First-principles data

monoclinic Al₆PAs₅ in Pm | DFT-PBEsol | cell volume per atom 22.5 Å³ per atom
paraguanajuatite (Bi₂Se₃), 2D form, 1 layer thick | HSE06@PBE | computed minimum direct band gap 1.754 eV; vs experiment: Bi2Se3 (tetradymite-type layered, R-3m): optical gap = 0.58 eV (few layers, film, 4 layers, optical absorption)
Rh, (111) film, about 11 Å thick | DFT (LDA) | workfunction 5.57 eV
fcc Ir in Fm-3m, (110) surface, 8.1 Å film | DFT-r2SCAN | γ_surf 3.06 J m-2
hexagonal InAlO₃ in P6₃/mmc, neutral In antisite on the Al site, pure-element reservoirs, 30-atom supercell | DFT-PBEsol | ΔEf 3.88 eV
α-PbO2-type GeO₂ (100) in Pbcn, t_film = 4.4 Å | DFT-PBE | computed minimum direct band gap 2.140 eV; vs experiment: bulk GeO2 (rutile, P42/mnm): band gap = 4.68 eV (10 K, optical absorption)
trigonal ZrTe₂ in P3̄m1, 2D form, 5 layers thick | DFT-PBE | workfunction 4.81 eV
K3NaTe2O6 in P-3 | SevenNet-l3i5 (machine-learned potential) | formation energy from the elements -1.51 eV per atom
orthorhombic ordered In₀.₂₅Ga₀.₂₅Al₀.₅N in Pmm2, neutral native Ga interstitial, pure-element reservoirs, 32-atom supercell | DFT-r2SCAN | ΔEf 7.51 eV
ScCu3In2O6 in C2/m, (010) surface, 14.8 Å film | SevenNet-0 (machine-learned potential) | γ_surf 0.73 J m-2
zinc blende InN | DFT-r2SCAN | cell volume per atom 15.7 Å³ per atom; vs experiment: InN (P63mc): volume = 15.39 Å³/atom (diffraction)
rhombohedral ordered In₀.₇₅Al₀.₂₅As₀.₂₅Sb₀.₇₅ in R3m, neutral As antisite on the In site (site 1 of 3), 32-site supercell | DFT-PBEsol | mean outward relaxation of the nearest neighbours around the defect -0.093 angstrom | largest displacement of a host atom 0.302 angstrom